Calculated properties

| compound | symmetry | case | measured | theory | remark | theoretical band gap Eg [eV] |
|---|---|---|---|---|---|---|
| Zn5Ir6Al | No. 71 | +1% uniaxial strain along [100] | - | PBEsol | - | 0.00 |
| HfGeO4 | No. 65 | -3.6% biaxial strain in the (100) plane | - | r2SCANh | - | 3.34 |
| Mg4Ag3Ge | R-3m | - | - | PBEsol | - | 0.00 |
| ordered In0.2Al0.8P0.2As0.8 | No. 160 | - | - | r²SCAN | - | 1.18 |
| Rh2In3 | No. 164 | - | - | PBEsol | - | 0.00 |
| HfPd6Al | Amm2 | - | - | PBEsol | - | 0.00 |
| NiAs-type MoN | P63/mmc | - | MoN (P63mc): band gap = 0 eV (a metal, no gap) | PBEsol | - | 0.00 |
| SnW2Se8 | P-3m1 | - | - | HSEsol | - | 0.00 |
| C6H4F4Br2P2 | No. 2 | at 4.5 GPa | - | HSE06+D3 | - | 3.13 |
| Mg2Zn3S2Se3 | Imm2 | +2% biaxial strain in the (010) plane | - | DD-r2SCANH+SOC | - | 3.35 |
| Sr2Bi2O7 | No. 12 | on the lattice of Sr2V2O7 | - | HSE06 | - | 2.50 |
| Nb5Co | Cmmm | - | - | HSE06 | - | 0.00 |
| W2CoRh | No. 1 | P1 order with 50% unlike pairs | - | vdW-DF3-opt1 | - | 0.00 |
| Ca2Ni4AgSb3 | P-4m2 | on the lattice of Ca2Pd4AgSb3 | - | HSE06 | - | 0.00 |
| cubic ScB12 | - | - | ScB12 (phase not stated): band gap = 0 eV (a metal, no gap) | LDA | - | 0.00 |
| Hf4CN2 | P-1 | - | - | HISS | - | 0.00 |
| RbMgAs | No. 129 | on the lattice of RbMgSb | - | DD-r2SCANH | - | 1.51 |
| ThNI | - | sheet | - | PBEsol+U | - | 2.59 |
| Nb3Ru4In | No. 166 | +1.5% biaxial strain in the (0001) plane, other dimensions held | - | HSE06 | - | 0.00 |
| XeF2 | No. 225 | - | - | HSE06+D3(BJ) | - | 0.00 |
| FeMnPt3Ni | No. 99 | at 2 GPa | - | r²SCAN | not the ground state | 0.00 |
| Kr | Im-3m | - | Kr (Fm-3m): optical gap = 10.17 eV (n=1 exciton in vacuum-ultraviolet absorption) | evGW0@r2SCAN | - | 12.23 |
| ordered Cd0.1Hg0.1Zn0.8Se0.6Te0.4 | No. 5 | - | - | SOGGA | - | 0.58 |
| SrB6 | No. 221 | - | band gap = 1.15 eV (cubic hexaboride, single crystal, ARPES) | revPBE0 | - | 1.21 |
| Cs2PdTe2 | No. 71 | - | - | LDA | - | 0.69 |
| BaSiBi2 | Cmcm | - | - | PBEsol | - | 0.00 |
| K3Nb2S11 | No. 15 | - | - | HSE06 | - | 2.34 |
| Sc2Ni9Ga | P4/mmm | +1.2% biaxial strain in the (001) plane | - | HSEsol | - | 0.00 |
| NbCu2CoAl2 | No. 51 | on the lattice of NbRu2CoAl2 | - | HSE06 | - | 0.00 |
| SrAu3Ga | I4mm | - | - | vdW-DF3-opt2 | - | 0.00 |
| NiPdSn2S6 | No. 8 | - | - | HSE06 | - | 2.03 |
| ordered LiAuSe0.5S0.5 | No. 12 | +1% biaxial strain in the (010) plane, other dimensions held | - | PBEsol | doubtful: two programs disagree under PBEsol | 0.93 |